Calculated properties

compound	symmetry	theory	calculated E_gap [eV]	experimental value
B20 iron germanide	-	HSE06	0.00	band gap 0 eV (a metal, no gap)
Na₂LiMoCl₆	R3	HSE06	3.66	-
ThRhH₄	P2₁/m	r2SCAN	0.00	-
Tl₂PtF₅	Immm	HSE06	2.58	-
PaOIBr	R3m	HSE06	1.75	-
Ca(BC₄N₄)₂·3H₂O	P1̄	HSE06	7.30	-
VF₃·2H₂O	P2₁/c	HSE06	3.59	-
MnAl₂Te₄	Fd3̄m	HSE06	0.88	-